{"formula": "orthorhombic SmCrO₃", "xc": "PBEsol", "remark": "4f moments left out", "Cr spin moment [Bohr magnetons]": 2.17}
{"formula": "1T-CrTe₂", "xc": "LDA", "Cr spin moment [Bohr magnetons]": 2.41}
{"formula": "CrF₂", "sg": "P2₁/c, No. 14", "xc": "HSE06+D3", "remark": "D3 may have made this false", "Cr spin moment [Bohr magnetons]": 3.12, "measured": "ordered moment = 4 μB (distorted rutile, for Cr)"}
{"formula": "PdCrO₂ delafossite", "xc": "PBE0", "Cr spin moment [Bohr magnetons]": 2.42, "measured": "ordered moment = 2.2 μB (delafossite, single crystal, for Cr, 2 K, single-crystal neutron diffraction)"}